{"formula": "MoSSe", "sg": "Pmmn", "xc": "r²SCAN+D3(BJ)-ATM", "calculated band-gap energy [eV]": 1.0, "measured": "MoSSe (P3m1): optical gap 1.78 eV (film, 1 layer, 0 K, photoluminescence of the neutral exciton)"}
{"formula": "Zr3TiTe8", "sg": "R-3m", "case": "sheet, 3 layers", "xc": "HSE06+D3(BJ)", "calculated band-gap energy [eV]": 0.0}